Calculated properties

(100) Ag1 Ga1 Mg2 S4 surface [I-42m], 5.7 Å film
functional: TASK
valence band maximum below the vacuum level: 6.48 eV

TaPt4 [I4/m]
functional: LDA
average DOS within approximately ±0.2 eV of the Fermi level: 1.040 states/eV per atom

Y2MnS4 [Cmc21], neutral S vacancy (site 3 of 4), 28-atom cell
functional: GAM
remark: not the ground state
net spin magnetic moment per cell: 18 Bohr magnetons
highest spin magnetic moment among all atomic sites: 4.423 Bohr magnetons

(001) Ba2 Co1 N2 surface [I4/mmm], 19.0 Å film
functional: LDA
magnetic moment per atom: 0.20 Bohr magnetons per atom

TaNb3Co4P4 [Pm]
functional: SOGGA11
E_f: -0.89 eV/atom

(010) Ge1 Ni1 Pd5 Si2 surface [Amm2], 22.5 Å film
functional: HSE06
electron work function: 4.61 eV

(110) Au1 Mg1 Sr2 surface [P4/mmm], 13.4 Å film
functional: r2SCAN
electron work function: 2.61 eV

(100) Mg3 Rh2 Zn4 surface [C2/m], 4.2 Å film
functional: r2SCAN
electron work function: 4.03 eV

Cd1 Mg1 Se3 Zn1 [P6_3mc], neutral H interstitial defect, 36-atom cell
functional: HSE06
theoretical max. energy gap near E_F: 1.589 eV
theoretical energy separation between the highest filled and lowest empty states: 0.000 eV

(110) half-Heusler NiMnSb surface [F-43m], 6.2 Å film
functional: LDA
surface energy γ: 1.74 J/m^2

Ge1 Sc4 Sn1 Te8 [C222]
functional: PBEsol
remark: doubtful: it relaxed to a cell whose proportions differ from the given one's by over 8%
mean atomic volume: 28.9 Å³ per atom

(100) Br4 Cs2 I2 Sn1 surface [I4/mmm], 7.9 Å film
functional: HISS
theoretical smallest direct gap: 2.750 eV
observed: Br4 Cs2 I2 Sn1 (alloy, Fm-3m): band gap 1.63 eV (film, from diffuse reflectance spectra)

As1 Ca1 Cu1 [P31m]
functional: HSE06
theoretical max. energy gap near E_F: 0.236 eV
theoretical energy separation between the highest filled and lowest empty states: 0.236 eV

(11-20) Cd1 In4 S1 Sb4 surface [R3m], 6.8 Å film
functional: r2SCAN+D3(BJ)-ATM
theoretical smallest direct gap: 0.854 eV

Sr6GeN2 [C2/m], (010) surface, 5.3 Å film
functional: PBEsol
electron work function: 2.49 eV

Ga7AlP4As4 [P3m1], Si substituting for As (site 4 of 4), 1 in 12
functional: PBEsol
energy of substitution: 1.31 eV

Tl2SeBr6 [I4/m], (101) surface, 17.7 Å film
functional: PBEsol
theoretical smallest direct gap: 1.664 eV

Co1 Ga1 Li1 Ta1 [F-43m], Mo replacing Ta, 1 in 8
functional: LDA
remark: doubtful: the moment doesn't fit the electron count, so bands are partly filled on this k-mesh
theoretical max. energy gap near E_F: 0.832 eV
theoretical energy separation between the highest filled and lowest empty states: 0.000 eV

(001) Cl2 I4 Rb2 Zr1 surface [C2/m], 19.2 Å film
functional: MS0
EA: 3.41 eV

TaPd [P4/nmm]
functional: r2SCAN
length of lattice vector a: 3.289 Å
unit-cell parameter c: 6.062 Å

L12 PtCu3, Sc replacing Cu, 1 in 24
functional: PBEsol
average DOS within approximately ±0.4 eV of the Fermi level: 0.369 states/eV per atom

(100) Al4 Cu1 Pt1 surface [C2/m], 13.4 Å film
functional: HSEsol
electron work function: 4.31 eV

Ta2ReMn [Pmma]
functional: TPSS
average DOS within approximately ±0.4 eV of the Fermi level: 0.340 states/eV per atom

Pd1 Pt1 Se2 Te2 [P2_1/c], Cl replacing Te, 1 in 8
functional: r2SCAN
length of lattice vector a: 6.404 Å
b: 6.385 Å
unit-cell parameter c: 6.456 Å
average distance from the dopant site to its 4 nearest neighbors: 2.793 Å
lattice volume change on a per-atom basis: -0.983 %